Calculated properties

DFT-LDA gives BiPb2Sr (P4/mmm) (+1.6% biaxial strain in the (110) plane, other dimensions held) (remark: doubtful) a mean density of states in a window of roughly ±0.2 eV centred on EF of 0.565 states/eV per atom.

DFT (PBEsol) gives In2AlPd9 (Immm) (+2.4% biaxial strain in the (001) plane) a lowest Γ-point phonon frequency excluding acoustic modes (imaginary reported as negative) of 55.68 cm⁻¹.

DFT (PBEsol) gives Rh2LaP2 (I4/mmm) a basal-plane ρλ of 11.93 10⁻¹⁶ Ω m², a c-axis resistivity scaling figure of merit (ρ0λ) of 10.29 10⁻¹⁶ Ω m², an isotropic Poisson ratio (VRH) of 0.326, a longitudinal wave speed cL in a polycrystal of 4.488 km/s, a S-wave velocity of the polycrystalline material of 2.280 km/s and a θD from elastic constants of 295.9 K.

HSE12 predicts that full-Heusler GaMnCo2 (remark: doubtful; without LO-TO splitting) has an ω_max(Γ) of 250 cm⁻¹. Experimentally, GaMnCo2 (Fm-3m) has a highest zone-centre phonon of 260 cm⁻¹ (film, room-temperature infrared reflectance and transmittance).

PET-OMat-S (machine-learned potential) predicts that Ca2Na2PAs (P4mm) has a formation enthalpy of -0.74 eV/atom.

MS1 gives geikielite (MgTiO3) (R-3) (-4.5% uniaxial strain along [0001]) an elastic strain energy of 16.84 meV atom⁻¹ and a uniaxial normal stress (compression negative) of -11.38 GPa.

hybrid DFT (HSE06) predicts that Zr4NiRu (I422) has a lowest Γ-point phonon frequency excluding acoustic modes (imaginary reported as negative) of 95.81 cm⁻¹.

DFT (r2SCAN) gives Pb4SSe2Te (P2/m) a cell volume per atom of 30.1 A^3/atom.

BEEF-vdW gives Mo2VNb (Imm2) a mean density of states in a window of roughly ±0.2 eV centred on EF of 0.702 states/eV per atom and a mean Fermi velocity ⟨vF⟩ of 5.279 10⁵ m/s.

DFT (r2SCAN) predicts that CdSiN2 (I-42d) (at 6 GPa) (remark: without LO-TO splitting) has an ω_max(Γ) of 953 cm⁻¹.

RPA@r²SCAN gives TiW2C2 (Immm) a formation enthalpy of -0.32 eV/atom.

SCAN+rVV10 predicts that Al2LuN3 (Imm2) has a formation enthalpy of -1.66 eV/atom.

hybrid DFT (HSE06) gives Cu4RuTa (F-43m) a lowest Γ-point phonon frequency excluding acoustic modes (imaginary reported as negative) of 104.0 cm⁻¹.

MACE-MPA-0+D3(BJ) (machine-learned potential) gives PbSc2SnO6 (R3) an incompressibility of 146 GPa.

DFT (r2SCAN) gives Ta2MgS6 (Imm2) an orientationally averaged effective hole mass (harmonic average) of 0.469 mₑ.

DFT (PBEsol) predicts that Ba3Al4O9 (R-3m) has an ε(0) of 17.4.

PET-OMAD-S (machine-learned potential) predicts that InAu5 (P4/mmm) has an incompressibility of 132 GPa.

DFT (r2SCAN) predicts that AsCu3 (Pm-3m) (at 3 GPa) (remark: doubtful) has a mean Fermi velocity ⟨vF⟩ of 9.591 10⁵ m/s.

DFT (PBEsol) gives SrSn2Te3 (P-3m1) a cell volume per atom of 33.1 A^3/atom.

DFT (PBEsol) gives SnGa2Te (I-42d) (remark: without LO-TO splitting) an ω_max(Γ) of 235 cm⁻¹.

r²SCAN+SOC predicts that Zn6Au3CdRh2 (I4mm) has a cell volume per atom of 15.1 A^3/atom.

rVV10 predicts that Pt2TiSe6 (P-3m1) (at 2 GPa) (remark: without LO-TO splitting) has an ω_max(Γ) of 273 cm⁻¹.

hybrid DFT (HSE06) gives Ba3BeN2O (P4/mmm) a calculated E_gap of 1.43 eV.

hybrid DFT (HSE06) gives Zn4CdSe2Te3 (R3m) a calculated direct gap Eg,dir of 1.511 eV and an orientationally averaged effective hole mass (harmonic average) of 0.259 mₑ.

DFT (PBEsol) predicts that GaAlBaSe4 (Ama2) (-1.5% uniaxial strain along [001]) has an elastic strain energy of 1.375 meV atom⁻¹ and a uniaxial normal stress (compression negative) of -1.043 GPa.

DFT (r2SCAN) gives GaAl3N3P (Amm2) (at 3 GPa) (remark: without LO-TO splitting) an ω_max(Γ) of 623 cm⁻¹.

rVV10 gives GaSb3STe5 (R3m) (at 1 GPa) a mean density of states in a window of roughly ±0.2 eV centred on EF of 0.159 states/eV per atom.

DFT (PBEsol) gives BiNa2Cs (Pmmn) a mean density of states in a window of roughly ±0.2 eV centred on EF of 0.141 states/eV per atom.

hybrid DFT (HSE06) predicts that SrAlGaSe4 (Ama2) has a calculated E_gap of 3.38 eV.

DFT (PBEsol) predicts that BiK2Rb (Fm-3m) has a cell volume per atom of 40.1 A^3/atom.

DFT (r2SCAN) predicts that FeAlO4 (P21/c) (remark: not the ground state) has a θD from elastic constants of 851.5 K.

PET-OMat-S (machine-learned potential) gives GaSi3C3N (Pm) a cell volume per atom of 10.7 A^3/atom.